Simulation summary

We ran r2SCAN+D3(BJ)-ATM+SOC on zircon-type LuVO$_4$ (+2.4% strain applied along the [001] axis) and found that its average volume per atom is 12.8 Å³ per atom. In the lab, unstrained LuVO4 (I41/amd) shows a volume of 12.80 Å³/atom (298 K, diffraction).